r²SCAN gives ScMn3Rh3P4 [P-6m2] a G-modulus of 83 GPa and a Young's modulus E of 209 GPa. r²SCAN gives NbNi15Sb4 [C2/m] a G-modulus of 63 GPa and a Young's modulus E of 171 GPa. r²SCAN+rVV10 predicts that LiRh2Bi [Fm-3m] has a G-modulus of 27 GPa and a Young's modulus E of 77 GPa. r²SCAN gives DyCo3NiC [P6/mmm] a G-modulus of 76.8 GPa and a Young's modulus E of 202 GPa. r²SCAN predicts that zinc blende ZnSe [F-43m] has a G-modulus of 30.1 GPa and a Young's modulus E of 78.3 GPa. As measured, it has a shear modulus of 29.1 GPa and a Young's modulus of 70.3 GPa (polycrystal, CVD material). r²SCAN predicts that Fe5Ge [P-3m1] has a G-modulus of 47 GPa and a Young's modulus E of 129 GPa. r²SCAN+rVV10 predicts that Mg2HgTe3 [Cc] has a G-modulus of 13 GPa and a Young's modulus E of 35 GPa. r²SCAN gives FeRh3 [P63/mmc] a G-modulus of 106 GPa and a Young's modulus E of 277 GPa.